Compound	Symmetry	System	Method	Result	experimental value
wurtzite ZnO	P63mc	at 12 GPa	DFT-PBEsol	elastic modulus C<sub>33</sub> 252.0 GPa; elastic modulus C<sub>44</sub> 25.86 GPa; VRH Poisson's ratio 0.432; polycrystalline longitudinal elastic wave velocity v<sub>l</sub> 6.204 km s⁻¹; aggregate shear-wave velocity V<sub>S</sub> 2.151 km s⁻¹; Θ<sub>D</sub> (elastic) 327.4 K	ZnO (P63mc) at ambient pressure: C33 210.9 GPa (single crystal), longitudinal speed of sound 6.37 km/s (303 K), Debye temperature 415 K; ZnO (hexagonal (6mm), P63mc) at ambient pressure: C44 42.5 GPa (single crystal); ZnO (hexagonal, P63mc) at ambient pressure: Poisson's ratio 0.358 (293 K, polycrystal average from single-crystal data); ZnO (wurtzite, P63mc) at ambient pressure: transverse speed of sound 2.857 km/s (single crystal, 298 K, Hill average from single-crystal constants, ultrasonic pulse)
CuPt-ordered InAlP<sub>2</sub>	R3m	-	DFT-PBEsol	elastic modulus C<sub>33</sub> 144.7 GPa; elastic modulus C<sub>44</sub> 33.36 GPa; VRH Poisson's ratio 0.285; empirical Vickers hardness estimate 5.740 GPa; polycrystalline longitudinal elastic wave velocity v<sub>l</sub> 5.837 km s⁻¹; aggregate shear-wave velocity V<sub>S</sub> 3.199 km s⁻¹	-
CaAgTeF	P4/nmm	-	DFT-PBEsol	elastic modulus C<sub>33</sub> 76.62 GPa; elastic modulus C<sub>44</sub> 29.29 GPa; VRH Poisson's ratio 0.309; polycrystalline longitudinal elastic wave velocity v<sub>l</sub> 3.955 km s⁻¹; aggregate shear-wave velocity V<sub>S</sub> 2.081 km s⁻¹; Θ<sub>D</sub> (elastic) 254.8 K	-
Ti<sub>2</sub>HfC<sub>2</sub>N	I4mm	-	DFT-PBEsol	elastic modulus C<sub>33</sub> 593.9 GPa; elastic modulus C<sub>44</sub> 188.7 GPa; direction-averaged Drude plasma frequency 5.032 eV; basal-plane Drude plasma energy ħω_p 4.916 eV; Drude ħω_p (c-axis component) 5.258 eV; ρ<sub>0λ</sub> averaged over transport directions 12.41 10⁻¹⁶ Ω m²	-
W<sub>2</sub>RuAl<sub>5</sub>	P4/mmm	-	DFT-PBEsol	elastic modulus C<sub>33</sub> 276.3 GPa; elastic modulus C<sub>44</sub> 99.30 GPa; VRH Poisson's ratio 0.310; polycrystalline longitudinal elastic wave velocity v<sub>l</sub> 5.716 km s⁻¹; aggregate shear-wave velocity V<sub>S</sub> 2.997 km s⁻¹; Θ<sub>D</sub> (elastic) 407.3 K	-
InAlN<sub>2</sub>	R-3m	with the lattice vectors of ScAlN<sub>2</sub>	DFT (LDA)	elastic modulus C<sub>33</sub> 588.4 GPa; elastic modulus C<sub>44</sub> 177.4 GPa; VRH Poisson's ratio 0.254; polycrystalline longitudinal elastic wave velocity v<sub>l</sub> 8.517 km s⁻¹; aggregate shear-wave velocity V<sub>S</sub> 4.888 km s⁻¹; Θ<sub>D</sub> (elastic) 764.1 K	-
HfNb3B8	P6/mmm	-	DFT-PBEsol	elastic modulus C<sub>33</sub> 460.6 GPa; elastic modulus C<sub>44</sub> 249.3 GPa; highest phonon frequency at q = 0 for the cell used in the calculation 813.8 cm⁻¹; VRH Poisson's ratio 0.191; polycrystalline longitudinal elastic wave velocity v<sub>l</sub> 8.565 km s⁻¹; aggregate shear-wave velocity V<sub>S</sub> 5.294 km s⁻¹	-
Ga3P2As	P3m1	-	DFT-PBEsol	elastic modulus C<sub>33</sub> 164.5 GPa; elastic modulus C<sub>44</sub> 44.03 GPa; VRH Poisson's ratio 0.241; empirical Vickers hardness estimate 7.519 GPa; polycrystalline longitudinal elastic wave velocity v<sub>l</sub> 5.647 km s⁻¹; aggregate shear-wave velocity V<sub>S</sub> 3.297 km s⁻¹	-
GaInN<sub>2</sub>	R-3m	-	DFT-PBEsol	elastic modulus C<sub>33</sub> 415.8 GPa; elastic modulus C<sub>44</sub> 108.0 GPa; VRH Poisson's ratio 0.266; polycrystalline longitudinal elastic wave velocity v<sub>l</sub> 6.569 km s⁻¹; aggregate shear-wave velocity V<sub>S</sub> 3.711 km s⁻¹; Θ<sub>D</sub> (elastic) 552.7 K	-
GaBP2	P3m1	-	DFT-PBEsol	elastic modulus C<sub>33</sub> 310.4 GPa; elastic modulus C<sub>44</sub> 66.40 GPa; VRH Poisson's ratio 0.205; empirical Vickers hardness estimate 12.35 GPa; polycrystalline longitudinal elastic wave velocity v<sub>l</sub> 7.617 km s⁻¹; aggregate shear-wave velocity V<sub>S</sub> 4.638 km s⁻¹	-
2H-CuInO<sub>2</sub>	P6<sub>3</sub>/mmc	-	DFT-PBEsol	elastic modulus C<sub>33</sub> 343.9 GPa; elastic modulus C<sub>44</sub> 17.70 GPa; VRH Poisson's ratio 0.375; polycrystalline longitudinal elastic wave velocity v<sub>l</sub> 5.377 km s⁻¹; aggregate shear-wave velocity V<sub>S</sub> 2.401 km s⁻¹; Θ<sub>D</sub> (elastic) 338.3 K	-
Ga<sub>3</sub>N<sub>2</sub>As	I-4m2	-	DFT-PBEsol	elastic modulus C<sub>33</sub> 158.6 GPa; elastic modulus C<sub>44</sub> 76.00 GPa; VRH Poisson's ratio 0.306; empirical Vickers hardness estimate 8.523 GPa; polycrystalline longitudinal elastic wave velocity v<sub>l</sub> 5.833 km s⁻¹; aggregate shear-wave velocity V<sub>S</sub> 3.083 km s⁻¹	-
NaInSe<sub>2</sub>	R-3m	biaxial ε<sub>∥</sub> = -2.4%, (0001) plane	DFT-PBEsol	elastic modulus C<sub>33</sub> 71.29 GPa; elastic modulus C<sub>44</sub> 23.96 GPa; strain-induced change in total energy 10.05 meV per atom; average in-plane stress (tensile positive) -2.706 GPa; VRH Poisson's ratio 0.263; polycrystalline longitudinal elastic wave velocity v<sub>l</sub> 4.027 km s⁻¹	-
TiTaMoAl	P4mm	-	DFT-PBEsol	elastic modulus C<sub>33</sub> 235.1 GPa; elastic modulus C<sub>44</sub> 85.24 GPa; direction-averaged Drude plasma frequency 3.154 eV; basal-plane Drude plasma energy ħω_p 3.107 eV; Drude ħω_p (c-axis component) 3.245 eV; ρ<sub>0λ</sub> averaged over transport directions 20.76 10⁻¹⁶ Ω m²	-
IrPtNiAl<sub>3</sub>	P4mm	-	DFT-PBEsol	elastic modulus C<sub>33</sub> 230.6 GPa; elastic modulus C<sub>44</sub> 116.1 GPa; direction-averaged Drude plasma frequency 5.275 eV; basal-plane Drude plasma energy ħω_p 5.359 eV; Drude ħω_p (c-axis component) 5.103 eV; ρ<sub>0λ</sub> averaged over transport directions 12.80 10⁻¹⁶ Ω m²	-
HfZr<sub>2</sub>N<sub>3</sub>	P-3m1	-	DFT-PBEsol	elastic modulus C<sub>33</sub> 442.2 GPa; elastic modulus C<sub>44</sub> 201.7 GPa; direction-averaged Drude plasma frequency 8.202 eV; Drude ħω_p (c-axis component) 8.023 eV; ρ<sub>0λ</sub> averaged over transport directions 7.400 10⁻¹⁶ Ω m²; basal-plane ρλ 7.138 10⁻¹⁶ Ω m²	-
CuAu-ordered GaAlN<sub>2</sub>	P-4m2	-	DFT-PBEsol	elastic modulus C<sub>33</sub> 274.4 GPa; elastic modulus C<sub>44</sub> 162.0 GPa; VRH Poisson's ratio 0.259; empirical Vickers hardness estimate 16.83 GPa; polycrystalline longitudinal elastic wave velocity v<sub>l</sub> 8.507 km s⁻¹; aggregate shear-wave velocity V<sub>S</sub> 4.849 km s⁻¹	-
cassiterite (SnO<sub>2</sub>)	-	biaxial ε<sub>∥</sub> = -2%, (001) plane	DFT-PBEsol	elastic modulus C<sub>33</sub> 408.9 GPa; elastic modulus C<sub>44</sub> 97.80 GPa; strain-induced change in total energy 9.608 meV per atom; average in-plane stress (tensile positive) -6.123 GPa; VRH Poisson's ratio 0.321	unstrained SnO2 (P42/mnm): C44 103.1 GPa (single crystal, 300 K), Poisson's ratio 0.29 (298 K); unstrained SnO2 (cassiterite (rutile structure), P42/mnm): C33 449.6 GPa (298 K)
NaNCO	R3m	-	DFT-PBEsol	elastic modulus C<sub>33</sub> 94.21 GPa; elastic modulus C<sub>44</sub> 0.49 GPa; VRH Poisson's ratio 0.406	-
Ta<sub>2</sub>NbCN<sub>2</sub>	P3m1	-	DFT-PBEsol	elastic modulus C<sub>33</sub> 838.2 GPa; elastic modulus C<sub>44</sub> 190.8 GPa; direction-averaged Drude plasma frequency 3.958 eV; basal-plane Drude plasma energy ħω_p 4.735 eV; Drude ħω_p (c-axis component) 1.468 eV; ρ<sub>0λ</sub> averaged over transport directions 13.68 10⁻¹⁶ Ω m²	-
AlB2-type ZrB2	P6/mmm	at 10 GPa	DFT-PBEsol	elastic modulus C<sub>33</sub> 510.8 GPa; elastic modulus C<sub>44</sub> 296.8 GPa; VRH Poisson's ratio 0.148; polycrystalline longitudinal elastic wave velocity v<sub>l</sub> 10.01 km s⁻¹; aggregate shear-wave velocity V<sub>S</sub> 6.431 km s⁻¹; Θ<sub>D</sub> (elastic) 985.2 K	ZrB2 (P6/mmm) at ambient pressure: C33 436.1 GPa (single crystal, 300 K), C44 247.5 GPa (single crystal, 300 K), Poisson's ratio 0.11 (polycrystal), Debye temperature 910 K
Ti<sub>3</sub>W<sub>3</sub>Al<sub>2</sub>	R32	-	DFT-PBEsol	elastic modulus C<sub>33</sub> 277.3 GPa; elastic modulus C<sub>44</sub> 79.03 GPa; VRH Poisson's ratio 0.332; polycrystalline longitudinal elastic wave velocity v<sub>l</sub> 5.233 km s⁻¹; aggregate shear-wave velocity V<sub>S</sub> 2.626 km s⁻¹; Θ<sub>D</sub> (elastic) 351.9 K	-
TaZr<sub>2</sub>NbN<sub>4</sub>	P-6m2	-	DFT-r2SCAN	elastic modulus C<sub>33</sub> 592.3 GPa; elastic modulus C<sub>44</sub> 139.4 GPa; VRH Poisson's ratio 0.258; polycrystalline longitudinal elastic wave velocity v<sub>l</sub> 7.461 km s⁻¹; aggregate shear-wave velocity V<sub>S</sub> 4.258 km s⁻¹; Θ<sub>D</sub> (elastic) 628.5 K	-
BN	P-6m2	-	rev-vdW-DF2	elastic modulus C<sub>33</sub> 35.10 GPa; elastic modulus C<sub>44</sub> 5.89 GPa; VRH Poisson's ratio 0.220	BN (cubic, F-43m): Poisson's ratio 0.12 (polycrystal, 298 K)